optB88-vdW predicts that WSSe (#187) has a computed widest gap near the Fermi level of 0.816 eV and a computed gap between filled and empty levels of 0.816 eV. Experiment gives WSSe (P3m1) an optical gap of 1.9 eV (film, 1 layer, 0 K, photoluminescence).

DFT (PBE) gives a neutral oxygen interstitial in AlNbO$_{4}$ (#60) (calculated in a cell of 48 atoms) a computed widest gap near the Fermi level of 2.579 eV and a computed gap between filled and empty levels of 2.579 eV.

DFT (r2SCAN) predicts that Ge3Si3N8 (Pm) has a computed widest gap near the Fermi level of 3.609 eV and a computed gap between filled and empty levels of 3.609 eV.

WC gives a zinc-for-gallium substitution in ScInGaAlS$_{6}$ (#146) (1/4 substitution) a computed widest gap near the Fermi level of 1.165 eV and a computed gap between filled and empty levels of 0.000 eV.

DFT (PBEsol) predicts that PbF$_{2}$ (#71) (+1.6% biaxial strain in the (110) plane) has a computed widest gap near the Fermi level of 4.187 eV and a computed gap between filled and empty levels of 4.187 eV. When unstrained PbF2 (phase not stated) is measured, the band gap is 5.8 eV (300 K).

DFT (PBEsol) gives a neutral vacant silicon site (site 3 of 3) in Si$_{6}$C$_{5}$Ge (#157) (calculated in a cell of 36 atoms) a computed widest gap near the Fermi level of 0.697 eV and a computed gap between filled and empty levels of 0.029 eV.

DFT (PBEsol) gives a fluorine-for-oxygen substitution (6-fold site) in hexagonal La$_{2}$O$_{3}$ (doped at 1 in 18, biaxially strained by +1.5% in the (0001) plane) a computed widest gap near the Fermi level of 3.383 eV and a computed gap between filled and empty levels of 0.000 eV. When undoped La2O3 (P-3m1) is measured, the band gap is 6.0 eV (indirect, approximate).

PBE+D3(BJ) gives a phosphorus-for-sulfur substitution (site 3 of 4) in HfSnS$_{4}$ (#156) (6.25% P-doped) a computed widest gap near the Fermi level of 0.701 eV and a computed gap between filled and empty levels of 0.000 eV.

PBEsol0 gives a neutral S interstitial in tetragonal SiS2 (I-42d) (24-atom cell) a computed widest gap near the Fermi level of 3.936 eV and a computed gap between filled and empty levels of 3.936 eV.

DFT (PBEsol) predicts that a neutral Na vacancy in NaCrO2 (C2/m) (32-atom cell) has a computed widest gap near the Fermi level of 1.386 eV and a computed gap between filled and empty levels of 0.000 eV.

DFT (PBE) predicts that a neutral Ge vacancy (4-fold site) in Ge5SiN8 (F-43m) (28-atom cell) has a computed widest gap near the Fermi level of 1.586 eV and a computed gap between filled and empty levels of 0.118 eV.

HSE06+D3(BJ) predicts that neutral antisite aluminum on the boron sublattice in BAlAs$_{2}$ (#115) (calculated in a cell of 32 atoms) has a computed widest gap near the Fermi level of 1.329 eV and a computed gap between filled and empty levels of 1.329 eV.